In₆GaAs₅Sb₂ in Cm was studied in PBEsol0+SOC, where its calculated max. energy gap near EF equals 0.967 eV and its calculated energy gap between occupied and unoccupied states equals 0.967 eV.

A neutral gallium antisite on the platinum site (site 1 of 4) in Ca₂Pt₇GaP₃ in I4̄m2 (vs. pure elements, 26 atoms/cell) was studied in r2SCAN-L (remark: doubtful: it includes the strain energy of another functional's geometry), where its energy of formation equals 0.93 eV.

ordered AlP₀.₅As₀.₅(1 0 0) in Pca2₁ (slab thickness = 10.2 Å) was studied in DFT-LDA, where its ionization energy equals 5.71 eV.

Within DFT-LDA, the (010) surface of MoCS in Cmc21 (10.1 Å film) is found to have a density of states N(E) averaged over approximately EF ± 0.2 eV of 0.317 states/eV per atom.

A 2D sheet of SnPtO₄ in C2/m (2-layer) was studied in r2SCAN+D3(BJ), where its electron affinity (EA) equals 5.17 eV.

Y3Au5 in P-62m was studied in HSE06 hybrid DFT, where its calculated electronic band gap equals 0.00 eV.

An erbium dopant on an indium site (site 2 of 2) in In₂Al₄N₅As in P3m1 (1-in-8 replacement) was studied in r2SCAN meta-GGA, where its ΔE_sub equals -3.27 eV.

Within OFR2, In substituting for Sn in K2TaSnO6 in Fm-3m (1 in 4) is found to have a density of states N(E) averaged over approximately EF ± 0.4 eV of 0.610 states/eV per atom.

Within r2SCAN meta-GGA, Ga₂AlB₂As₅(112̄0) in R3m (slab thickness = 3.7 Å) is found to have an E_surf of 0.46 J m⁻².

Measurements on bulk NbTe2 (C2/m) find a band gap of 0 eV (a metal, no gap). Within HSE06+D3(BJ), a 2D sheet of niobium(IV) telluride in P6₃/mmc (1-layer-thick film) is found to have a calculated electronic band gap of 0.00 eV.

A 2D sheet of SnGeS₃ in P2₁/c (2-layer) was studied in rev-vdW-DF2, where its effective mass of electrons equals 2.03 m_e.

Within r2SCAN meta-GGA, an indium dopant on a cadmium site (site 2 of 2) in MgCd₂Hg₄Te₇ in P1 (1-in-4 replacement) (remark: doubtful) is found to have a ΔE_sub of 0.70 eV.

Within r2SCAN+D3(BJ), TiPt3Se8 in P2/m is found to have a density of states N(E) averaged over approximately EF ± 0.4 eV of 0.257 states/eV per atom.

Within AM05, CsInBiH in P3m1 is found to have a lowest zone-center optical phonon frequency (negative if imaginary) of 48.95 cm^-1.

A neutral Cu vacancy in CuSeO4 in C2/c (36-atom cell) was studied in r2SCAN meta-GGA, where its mean outward NN displacement Δr around the defect equals 0.189 angstrom and its maximum host-atom displacement Δr_max equals 0.314 angstrom.

Within HSE06 hybrid DFT, InGa₅N₆(1 0 0) in C2 (slab thickness = 4.9 Å) is found to have a calculated electronic band gap of 2.22 eV.

The (10-10) surface of SrPtIn in P-62m (19.7 Å film) was studied in DFT (PBEsol), where its E_surf equals 0.86 J m⁻².

Within PBEsol+U, plutonium(III) oxybromide(1 0 0) in P4/nmm (slab thickness = 10.1 Å) (remark: doubtful: the run may have ended in a false, metastable or unconverged electronic or spin state) is found to have an electron affinity (EA) of 3.39 eV.

Within DFT (PBEsol), ZrNiAuAl(101̄0) in P3̄m1 (slab thickness = 3.7 Å) is found to have a density of states N(E) averaged over approximately EF ± 0.2 eV of 0.824 states/eV per atom.

Within DFT (PBEsol), an arsenic dopant on a selenium site in a sheet of GeSSe (12.5% As substitution) is found to have a density of states N(E) averaged over approximately EF ± 0.4 eV of 0.214 states/eV per atom.

Ge₄C(112̄0) in R3̄m (slab thickness = 3.7 Å) was studied in r2SCAN meta-GGA, where its E_vac − EF equals 4.86 eV.

Hg₃STe₂(1 0 0) in I4̄m2 (slab thickness = 8.9 Å) was studied in HSE06 hybrid DFT, where its calculated electronic band gap equals 1.10 eV.

Within r2SCAN meta-GGA, As substituting for Zn (site 1 of 2) in Zn3Ta2O8 in C2/c (1 in 6) is found to have a net magnetic moment of the simulation cell (spin only) of 0.999 Bohr magnetons and a largest local magnetic moment (spin contribution) of 0.380 Bohr magnetons.

Within r2SCAN meta-GGA, MnRh₆CdIn₄ in Cmmm is found to have an average distance between Cd and its 8 nearest neighbours of 2.783 angstrom.